Computed values

LiZn2InSe4 (space group Pmn21)
functional: HSE06
formation energy per atom: -0.9 eV per atom

BeAl2SiN4 (space group C2221)
functional: HSE06
calculated electronic band gap: 5.8 eV

Ni2Pd5Al8 (space group R-3m)
functional: r2SCAN
V/N: 14 Å^3/atom

Sc5ZrN4 (space group P-3m1)
functional: r2SCAN+rVV10
volumetric mass density: 4.46 g cm⁻³
formation energy with respect to competing phases: 38 meV/atom
energy of cohesion: 6.40 eV per atom
total DOS at the Fermi energy: 0.30 per eV per atom

CaHf7S12 (space group C2)
functional: r2SCAN
V/N: 20 Å^3/atom

Sn3As2Te2S4 (space group R-3m)
functional: G0W0 with spin-orbit coupling
calculated electronic band gap: 0.2 eV

(001) Mg2Pd2Al surface (space group I4/mmm), sites: 2
functional: RPA, on RPBE's structures
H adsorption energy (RPA): -0.05 eV
RPA adsorption energy of CO: -0.28 eV
RPA adsorption energy of H relative to that of CO: 0.22 eV

CuMg4Zn12Be2AlTe20 (space group I-4), Li on Zn's site
functional: the study of a defect (r2SCAN, along one configuration coordinate)
defect electron-phonon coupling strength (Huang-Rhys S): 6.9
width of the acceptor-related luminescence band at room temperature: 0.22 eV

ThSi (thorium monosilicide) (space group Pnma)
functional: r2SCAN
V/N: 24 Å^3/atom
experiment: volume = 24.08 Å³/atom (diffraction)

(210) orthorhombic zinc tin nitride surface (space group Pna21)
functional: r2SCAN
remark: may be polar
surface energy per unit area: 1.7 J/m²

(001) Rb8Pd3PtGe4O16 surface (space group P-4)
functional: r2SCAN
remark: perhaps lowered by a distortion
surface energy per unit area: 0.4 J/m²

KTi6Ru6Al2Bi2 (space group Pmm2)
functional: r2SCAN
volumetric mass density: 7.48 g cm⁻³
formation energy with respect to competing phases: 57 meV/atom
energy of cohesion: 5.29 eV per atom
total DOS at the Fermi energy: 0.40 per eV per atom

HfTa2Nb2W12Os2 (space group R-3m)
functional: r2SCAN
net spin moment: 0.0 μB per atom

La4Te3 (space group I-43d)
functional: r2SCAN+rVV10
formation energy per atom: -1.6 eV per atom

AlAs (aluminum arsenide)
functional: r2SCAN+rVV10
hydrogenic donor binding energy: 47.4 meV
aB* of a hydrogen-like donor: 14.7 Å
static permittivity εs in the screened Coulomb potential of a point charge: 10.2

Mn13Ge2I24 (space group P-3)
functional: r2SCANh
V/N: 35 Å^3/atom

ScWOs (space group Imma), (211) surface
functional: r2SCAN
surface energy per unit area: 2.7 J/m²

In8Ga3N11 (space group Cmc21)
functional: r2SCAN
net spin moment: 0.0 μB per atom

ordered Cd0.5Zn0.5SnAs2 (space group I-4)
functional: r2SCAN+rVV10
V/N: 26 Å^3/atom

franklinite (ZFO), ion: O, by: vacancy, directions: 1
functional: r2SCAN+U (on a learned potential's structures, which DFT didn't relax again where its forces were small, with any size correction from that potential's own relaxations)
diffusion barrier of oxygen vacancies along the easiest route: 1.14 eV

SrB2O3F2 (space group P321)
functional: r2SCAN
volumetric mass density: 4.19 g cm⁻³
energy of cohesion: 6.22 eV per atom

La4HfN5 (space group R-3m), O as a dilute alloying solute
functional: r2SCAN
solution energy of O on the N site: -6.59 eV
enthalpy of solution of O substituting for N at the solubility limit: -0.06 eV
relaxation volume of O on the N site: -4.6 Å3

Pd13Tl3 (space group Pmm2)
functional: r2SCAN
volumetric mass density: 12.82 g cm⁻³
formation energy with respect to competing phases: 33 meV/atom
energy of cohesion: 3.88 eV per atom
total DOS at the Fermi energy: 0.83 per eV per atom

SrZnAsF (space group R-3m)
functional: r2SCAN+rVV10
calculated electronic band gap: 1.2 eV